Simulation summary

FeNi₂O₃ (P3̄m1)
functional: vdW-DF-C09
remark: not the ground state
volume: 9.1 Å³ per atom

Bi₈Te₉ (R3̄m), -2% (0001) biaxial strain
functional: B3LYP
remark: doubtful
calculated band gap: 0.38 eV

NaScPd₆O₈ (Pm3̄)
functional: DFT (PBE)
remark: doubtful
shear modulus (Hill average): 47.81 GPa
Young's modulus (Hill average): 130.6 GPa
elastic constant C11: 263.4 GPa
elastic constant C12: 111.4 GPa
elastic constant C44: 34.73 GPa
Poisson's ratio (Hill average): 0.366

WMoO₆ (Pmm2), +1% (010) biaxial strain
functional: DFT (PBE)
energy relative to the unstrained cell: 2.369 meV/atom
mean in-plane stress, positive in tension: 2.895 GPa

WS2 (R3m), at 3 GPa
functional: PBE0@PBE
calculated smallest direct gap: 3.124 eV
experimental value: WS2 (3R, R3m) at ambient pressure: smallest direct gap 2.06 eV (77 K, A exciton transition energy, exciton binding not added)

2H-aluminum nitride
functional: DFT-LDA
volume: 10.2 Å³ per atom
experimental value: volume 10.43 Å³/atom (diffraction)

BaAl2TiO6 (R32)
functional: DFT (r2SCAN)
formation energy: -2.94 eV per atom

wurtzite indium(III) phosphide (P6₃mc)
functional: DFT (PBEsol)
remark: doubtful
mean electronic relative permittivity: 11.53
experimental value: InP (cubic, F-43m): electronic permittivity 9.61

Ga₂AlP₂As (I4̄m2)
functional: MACE-MPA-0 (machine-learned potential)
remark: without LO-TO splitting
highest zone-center phonon: 411 cm⁻¹

tritungsten carbide (Pnma)
functional: WC
density of states within about 0.4 eV of the Fermi level: 0.444 states/eV per atom

CdMgSTe (R3m), +2% (101̄0) biaxial strain
functional: PBE+D3(BJ)
calculated band gap: 0.48 eV

altaite (lead(II) telluride)
functional: DFT (PBEsol)
shear modulus (Hill average): 27.55 GPa
Young's modulus (Hill average): 68.67 GPa
elastic constant C11: 126.7 GPa
elastic constant C12: 4.37 GPa
elastic constant C44: 15.08 GPa
experimental value: shear modulus 22 GPa (cubic, polycrystal, 293 K, isotropic average from single-crystal data), Young's modulus 54.1 GPa (300 K, from measured sound speeds, ultrasonic pulse-echo), C11 108 GPa (NaCl structure, single crystal, 298 K, ultrasonic), C12 7.7 GPa (altaite, 298 K), C44 13.43 GPa (single crystal, 303.2 K)

AlGa₃O₆ (R3), -1.5% (0001) biaxial strain
functional: DFT (PBE)
static dielectric constant: 13.9

W2MoO9 (P-3m1)
functional: DFT (PBEsol)
remark: doubtful: the gap is so narrow that the bands may be inverted
hole mass (harmonic mean over directions): 1.674 m_e

Li₂AgBi (Fm3̄m)
functional: DFT (PBEsol)
formation energy: -0.35 eV per atom

tantalum disilicide (I4/mmm)
functional: DFT (PBE)
density: 8.864 g/cm³
mean distance to the nearest neighbour: 2.691 Å
lattice constant a: 3.288 Å
lattice constant c: 8.216 Å
mean distance from the Ta site to its 10 nearest neighbours: 2.709 Å
experimental value: TaSi2 (C40, P6222): density 9140 kg/m³, or 9.14 g/cm³